DFT results

Within PBEsol, γ-CuTi-type TiAg is found to have a volume of 16.6 Å³/atom. Experiment gives TiAg (P4/mmm) a volume of 17.17 Å³/atom (diffraction).
Within r2SCAN, hcp Ru (P63/mmc) is found to have a volume of 13.5 Å³/atom. When it is measured, the volume is 13.55 Å³/atom (diffraction).
Within r2SCAN, alpha-Sn (Fd-3m) is found to have a volume of 35.4 Å³/atom. In experiments on Sn (Fd-3m), the volume is 34.19 Å³/atom (diffraction).
Ca3BN3 (P4/mmm, no. 123) (-3.6% biaxial strain in the (001) plane) was studied in PBE, where its volume equals 14.2 Å³/atom. When unstrained Ca3BN3 (P4/mmm) is measured, the volume is 14.78 Å³/atom (diffraction).
TiNi2Al (Fm-3m, no. 225) was studied in PBEsol, where its volume equals 12.4 Å³/atom.
ZrNb3C4 (Pmmm, no. 47) was studied in PBEsol, where its volume equals 11.4 Å³/atom.
B2AsSb (R3m, no. 160) was studied in PBEsol, where its volume equals 15.8 Å³/atom.
NaYSe2 (R-3m) (-0.8% biaxial strain in the (0001) plane) was studied in revPBE, where its volume equals 26.6 Å³/atom.